Simulation summary

Compound & Symmetry & System & Functional & Remark & Result & experimental value \\
\hline
CoPt & P4/nmm & - & r²SCAN & - & DOS within ~0.2 eV of EF 0.873 states/eV per atom; average Fermi velocity 4.057 10⁵ m/s; spin polarization near EF -65.26 %; polycrystalline shear modulus in the Voigt-Reuss-Hill approximation 91.64 GPa; polycrystalline Young's modulus (Hill) 243.8 GPa; single-crystal elastic constant C11 388.6 GPa & CoPt (phase not stated): Young's modulus = 196.13 GPa (tempered after quenching, partly ordered) \\
Cr₂S₆Ti & C2/m & +0.75% uniaxial strain parallel to [010] & r²SCAN+rVV10 & - & DOS within ~0.2 eV of EF 0.399 states/eV per atom; spin polarization near EF 51.93 %; max. atomic spin moment ms 2.539 Bohr magnetons; strain energy 0.353 meV per atom; uniaxial stress (tension positive) 0.870 GPa & - \\
As₄BrClLa₂O₈ & I4/mmm & - & r²SCAN & - & mass per unit volume 5.559 g/cm3; mean nearest-neighbor separation 2.256 Å; a 5.251 Å; cell length c 17.78 Å; average distance from the As site to its 4 nearest neighbors 2.053 Å & - \\
C₄H₄I₂ & P1̄ & - & rVV10 & - & cell volume per atom 16.2 Å³ per atom & volume = 16.56 Å³/atom (90 K, diffraction) \\
MgNi₂O₃ & C2/m & - & GGA-PBEsol & doubtful & cell volume per atom 9.0 Å³ per atom & - \\
Co₈NiPt & P3m1 & - & GGA-PBEsol & - & mass per unit volume 10.92 g/cm3; mean nearest-neighbor separation 2.426 Å; a 2.524 Å; cell length c 19.99 Å; average distance from the Pt site to its 12 nearest neighbors 2.588 Å & - \\
CsNaOsO4 & I-4 & +2% uniaxial strain along [001] & LDA & - & calculated direct band gap 0.939 eV & - \\
LaO₂Zr & R3̄m & - & r²SCAN & - & DOS within ~0.2 eV of EF 0.477 states/eV per atom; average Fermi velocity 5.597 10⁵ m/s & - \\